First-principles data

## Au3Pb (Fm-3m)
PET-OMat-S (machine-learned potential) results
remark: without LO-TO splitting
maximum zone-center phonon frequency (no LO-TO splitting): 87 1/cm

## ilmenite MgTiO3, pressurized to 5 GPa
PBEsol results
remark: without LO-TO splitting
maximum zone-center phonon frequency (no LO-TO splitting): 722 1/cm
measured: MgTiO3 (R-3) at ambient pressure: highest zone-centre phonon = 714 cm⁻¹ (powder, 293 K, Raman spectroscopy)

## Cs3KAg2As2 (Pm)
PET-OMat-S (machine-learned potential) results
remark: without LO-TO splitting
maximum zone-center phonon frequency (no LO-TO splitting): 200 1/cm

## In4TeSe2S (R3m)
PBE+D3(BJ) results
remark: without LO-TO splitting
maximum zone-center phonon frequency (no LO-TO splitting): 244 1/cm

## CaPd2P2 (I4/mmm), (001) in-plane biaxial strain of +3%
PET-OMat-S (machine-learned potential) results
remark: without LO-TO splitting
maximum zone-center phonon frequency (no LO-TO splitting): 416 1/cm

## KAgMnS2 (I-4m2)
PBEsol results
remark: not the ground state; without LO-TO splitting
maximum zone-center phonon frequency (no LO-TO splitting): 265 1/cm

## rutile ZnF2 (P4_2/mnm), (001) in-plane biaxial strain of +2.4%
PBE results
remark: without LO-TO splitting
maximum zone-center phonon frequency (no LO-TO splitting): 461 1/cm
measured: unstrained ZnF2 (P42/mnm): highest zone-centre phonon = 522 cm⁻¹ (polarized Raman scattering at room temperature)

## InB3Sb4 (R3m)
PET-OMat-S (machine-learned potential) results
remark: without LO-TO splitting
maximum zone-center phonon frequency (no LO-TO splitting): 610 1/cm